DFT results

zinc blende ZnS was studied in r2SCAN+rVV10, where its volume per atom equals 19.3 Å3/atom. In the lab, it shows a volume of 19.09 Å³/atom (diffraction).
MnNiLiO4 [No. 74] was studied in HSE06, where its volume per atom equals 9.4 Å3/atom.
Within r2SCAN, InN [F-43m] is found to have a volume per atom of 15.6 Å3/atom. Experiment gives InN (P63mc) a volume of 15.39 Å³/atom (diffraction).
Within r2SCAN, dicobalt phosphide [No. 174] is found to have a volume per atom of 10.6 Å3/atom. As measured, Co2P (Pnma) has a volume of 10.92 Å³/atom (diffraction).
tetragonal indium monotelluride was studied in r2SCAN, where its volume per atom equals 33.3 Å3/atom. In the lab, InTe (Fm-3m) shows a volume of 29.22 Å³/atom (diffraction).
L10 AuFe was studied in r2SCAN, where its volume per atom equals 15.1 Å3/atom.
MnCeBa2O5 [No. 62] was studied in r2SCAN+U, where its volume per atom equals 17.3 Å3/atom.
Within r2SCAN, Ni12Sc2P7 [No. 174] is found to have a volume per atom of 11.7 Å3/atom. Measurements on Ni12Sc2P7 (P-6) find a volume of 12.03 Å³/atom (diffraction).
Co4Pt [I4/m] was studied in r2SCAN, where its volume per atom equals 11.9 Å3/atom.
Within r2SCAN, SC16 gallium arsenide is found to have a volume per atom of 21.1 Å3/atom. In experiments on GaAs (F-43m), the volume is 22.59 Å³/atom (diffraction).
V4CuLi3O12 [No. 5] was studied in r2SCAN, where its volume per atom equals 11.6 Å3/atom.
Within r2SCAN, KSbO3-type Ir3Bi3O11 is found to have a volume per atom of 12.2 Å3/atom.